DFT results

Compound & Symmetry & System & Method & Remark & Atomic volume [Å³ per atom] & measured \\
\hline
C$_6$H$_8$N$_2$Se$_2$ & P2$_1$/c, no. 14 & - & r²SCAN+D3(BJ)+SOC & - & 11 & - \\
CuNbMo14 & Cmmm & at 6 GPa & r2SCAN & - & 15 & - \\
cubic double perovskite strontium zinc tungstate & - & - & r²SCAN+rVV10 & - & 12 & volume = 12.59 Å³/atom (diffraction) \\
Ru5NiSi6 & C2/m & -1% uniaxial strain along [010] & r2SCAN & - & 12 & - \\
MoRu$_4$Co$_3$ & Cmm2, no. 35 & at 4.5 GPa & PBEsol & - & 12 & - \\
zirconium diiodide & R3m, no. 160 & - & r²SCAN+D3(BJ) & - & 31 & ZrI2 (P21/m): volume = 31.61 Å³/atom (diffraction) \\
MgZr$_4$N$_5$ & Immm, no. 71 & under biaxial strain of -1.5% in the (001) plane & BEEF-vdW & - & 12 & - \\
Pu$_4$LuCo$_3$ & I4/mcm, no. 140 & - & SevenNet-0 (machine-learned potential) & doubtful: it relaxed to a cell whose proportions differ from the given one's by over 8% & 20 & - \\
Y2TaN3O & Immm & - & HSE06 & - & 13 & - \\
C2Cl4N3P & Cmcm & +0.75% biaxial strain in the (010) plane & HSE06+D3 & - & 21 & - \\
CaNiSn & P4/nmm, no. 129 & ε_[001] = -2%, uniaxial & r2SCAN & - & 22 & - \\
rocksalt magnesium sulphide & - & - & SCAN & - & 18 & volume = 17.61 Å³/atom (diffraction) \\
La$_4$As$_2$SbBi & P2/m, no. 10 & ε_[100] = -1.2%, uniaxial & PBEsol & - & 31 & - \\
ruthenium monosilicide & Fm-3m, no. 225 & - & r2SCAN & - & 14 & - \\
Sr$_{10}$N$_4$SeS$_3$ & P1, no. 1 & - & r2SCAN & - & 26 & - \\
As$_2$PTe$_3$ & P-3m1, no. 164 & - & LDA & - & 25 & - \\
Lu5BiSe4 & Immm & - & r2SCAN & - & 24 & - \\
TaCo & P4/nmm, no. 129 & - & PET-OMat-S (machine-learned potential) & - & 14 & - \\
Pt4NiAg & P4/mmm & spins alternating (001) planes & PBEsol & - & 14 & - \\
antiperovskite Ca$_3$SnO & - & ε_[111] = +1.5%, uniaxial & r2SCAN & - & 23 & unstrained Ca3SnO (Pm-3m): volume = 22.59 Å³/atom (diffraction) \\
Cr$_7$Ga & I4/mmm, no. 139 & - & r2SCAN & doubtful & 13 & - \\
SrCuBi & P4/nmm & - & PBEsol & - & 26 & - \\
magnesium germanium phosphide & I-42d, no. 122 & - & LAK & - & 22 & - \\
MnN$_2$O$_2$ & P-3m1, no. 164 & - & r²SCAN+rVV10 & - & 12 & - \\